GGA-PBEsol gives PaH in Fm-3m a cell volume per atom of 14.2 A^3/atom.
r2SCAN+rVV10 predicts that cubic La6YS8 in Fm-3m has a theoretical density of 4.93 g/cc, an energy above the lowest-energy combination of other phases of 34 meV/atom, a crystal binding energy relative to isolated atoms of 6.08 eV/atom and a total density of states (TDOS) at EF of 0.40 per eV per atom.
r²SCAN predicts that hexagonal NaTaO2 in P-6m2 has a ΔHf of -2.43 eV/atom.
r2SCAN+rVV10 gives a (210)-oriented CuAu-I Ga0.5Al0.5As surface a specific surface energy of 1.13 J m⁻².
r2SCAN with independent particles and HSE06's gap, where absorption reaches 1 per μm gives TlLuO2 in R-3m (remark: by direct transitions alone, 0.22 eV above the indirect gap) a photon energy at which the absorption coefficient reaches 1 μm⁻¹ of 2.15 eV.
r2SCAN+rVV10 gives In5As3P2 in Imm2 a calculated bandgap of 0.47 eV. As measured, In5As3P2 (alloy, F-43m) has a band gap of 0.79 eV (film, 77 K, photoluminescence).
r²SCAN predicts that orthorhombic Y2Ir3Ge5 in Ibam has a shear modulus μ of 57 GPa and a Young's modulus of elasticity of 152 GPa.
r²SCAN predicts that orthorhombic La3CuO in Pnma has a shear modulus μ of 26 GPa and a Young's modulus of elasticity of 68 GPa.